crystal; symmetry; system; functional; remark; result; lab value
CoF6MnNi; P4_2nm; -; r²SCAN; -; max. atomic spin moment ms 4.610 μ_B; -
Hf2ZrTi2N5; Imm2; -; PET-OMAD-S (machine-learned potential); -; E_form -1.92 eV/atom; -
AgCl2Li; R-3m; -; MACE-MPA-0+D3(BJ) (machine-learned potential); -; frequency of the lowest Γ-point optical mode (negative values denote imaginary frequencies) 72.84 1/cm; -
Sb2Sr2ZnFe2O8; I4/mmm; -; PBE+D3(BJ); -; theoretical electronic band gap 0.00 eV; -
ordered Ge0.5Si0.5O2; Cmmm; +3% [100] uniaxial strain, lateral dimensions fixed; r²SCAN; -; "average nearest-neighbor distance ⟨dNN⟩ 1.826 Å; shortest Si–X distance (X in the first shell) 1.790 Å; longest center-to-vertex distance in the Si coordination polyhedron 1.858 Å"; -
NaLiTa2O6; R3; -1.5% uniaxial strain along [1-100]; GGA-PBEsol; doubtful; directionally averaged hole effective mass (harmonic mean) 2.304 m_0; -
GaAlWO6; P-421m; +1% biaxial strain in the (001) plane, other dimensions held; GGA-PBE; -; "strain energy Es 2.203 meV atom⁻¹; mean biaxial stress (tension positive) 4.193 GPa"; -
ordered ZnS0.5Se0.5; P-4m2; -; GGA-PBEsol; -; "density 4.830 g/cm3; average nearest-neighbor distance ⟨dNN⟩ 2.361 Å; lattice constant a 3.889 Å; cell length c 5.498 Å; average nearest-neighbor distance at the 4-coordinate Zn site 2.382 Å"; -
NaBiO2; R-3m; -; SevenNet-0 (machine-learned potential); -; "G_Hill 30.11 GPa; Hill Young's modulus EH 77.56 GPa; c11 122.3 GPa; c12 41.42 GPa; c13 33.60 GPa; c33 93.16 GPa"; -
BaSrTi2O6; P4/mmm; -; GGA-PBEsol; doubtful; directionally averaged hole effective mass (harmonic mean) 1.132 m_0; -
Fe2PtCo; Pmm2; -; EAM (force field); -; bulk elastic modulus 172 GPa; -
La2O6PbSn; I4/m; -; MACE-MPA-0 (machine-learned potential); -; average volume per atom 15.8 Å³/atom; -
B2CaLi4O6; Pnnm; biaxially strained by +3% in the (100) plane, cell otherwise fixed; GGA-PBE; -; "strain energy Es 8.082 meV atom⁻¹; mean biaxial stress (tension positive) 4.418 GPa"; -
ScAlO3 perovskite; Pnma; +1.5% biaxial strain in the (010) plane; HSE; -; theoretical electronic band gap 6.36 eV; -
InPS3; Immm; -; GGA-PBE; -; E_form -0.25 eV/atom; -
ReSTe; R3m; at 3 GPa; r2SCAN+rVV10; -; "N(E) within ~0.2 eV of EF 0.674 states/eV per atom; mean Fermi velocity ⟨vF⟩ 3.609 10⁵ m/s"; -
Al2GaO6Sc; P-3m1; in the ScInAl2O6 lattice; HSE; -; theoretical minimum direct energy gap 4.224 eV; -
AlP; P-6m2; -; LAK; -; E_form -0.02 eV/atom; AlP (F-43m): formation enthalpy -164.5 kJ/mol (298 K, relative to white phosphorus)
Cd2MgSeTe2; P3m1; -; GGA-PBE; without LO-TO splitting; highest Γ-point phonon frequency 282 1/cm; -
PdRu; Pm-3m; -; DFT-LDA; doubtful: it includes the strain energy of another functional's geometry; E_form 0.54 eV/atom; -
Ir3La7; P6_3mc; -; optB86b-vdW; doubtful: it includes the strain energy of another functional's geometry; E_form -0.58 eV/atom; -
Al; Fm-3m; -; PW91; -; "N(E) within ~0.2 eV of EF 0.410 states/eV per atom; G_Hill 28.54 GPa; Hill Young's modulus EH 75.97 GPa; c11 108.6 GPa; c12 58.04 GPa; c44 30.94 GPa"; shear modulus 26.2 GPa (high purity, annealed), Young's modulus 72 GPa (pure, soft), C11 108 GPa (fcc), C12 61.3 GPa (fcc), C44 29 GPa (face-centred cubic, literature experiment)
Co3NPb; Pm-3m; -; revPBE; -; theoretical electronic band gap 0.00 eV; -
Cs2N2TeZn3; P6/mmm; -; SevenNet-l3i5 (machine-learned potential); -; "c11 86.56 GPa; c12 62.68 GPa; c13 -2.73 GPa; c33 21.78 GPa; c44 -2.30 GPa"; -